Simulation summary

crystal	space group	case	functional	remark	calculated electronic band gap [eV]	measured
Pd6Pt3Cu	P21/m	-	r²SCAN	-	0.00	-
CeZr15O32	P1	-	PBE0	-	4.88	-
ZnInAlS4	I-4	-	HSE	-	3.33	-
Ag2CuTaTe4	P-42m	-	HSE	-	1.82	-
Pb15Zr16ReO48	Cm	-	r²SCAN	-	1.05	-
Ba2CdTe3	Pnma	-	DD-RSH-CAM with spin-orbit coupling	-	2.21	-
Ba2Ag(PO4)2	C2/m	-	r2SCAN+rVV10	-	0.83	-
matlockite-type lead bromide fluoride	-	-	HSE06+D3	-	3.54	-
Zr2AlC MAX phase	P63/mmc	-	HSE	-	0.00	-
Cu2MgIn2S5	C2221	-	HSE	-	1.57	-
Ag8Ta3Nb4AsO24	I4/mmm	-	HSE	-	2.72	-
Ba7HoCu16O16	I-42m	-	r2SCANh	4f levels left out	0.00	-
Mg3HgS4	I-42m	-	HSE	-	3.20	-
Y2O2(O2)	C2/m	-	HSE	-	5.66	-
UCrC2	Pnma	-	r²SCAN	-	0.00	-
SrGe4O9	P321	-	HSEsol	-	5.36	-
ScCu4Sn	I-4m2	non-spin-polarized	r²SCAN	-	0.00	-
Mg3TeSe2	Cc	-	DD-RSH-CAM with spin-orbit coupling	-	3.89	-
Mg5Se4S	Cmc21	-	HSEsol	-	3.63	-
Ruddlesden–Popper Ba3Sn2O7	-	-	HSE	-	3.61	-
sulvanite copper niobium selenide	P-43m	-	r2SCANh	-	2.16	band gap 2.14 eV (powder, optical absorption)
K2CdSnO4	Pmn21	-	DD-RSH-CAM with spin-orbit coupling	-	5.17	-
Mg8Sn8Sb15P	C2	-	HSEsol	-	1.05	-
BePt7(SO4)8	P-1	-	HSE	-	3.81	-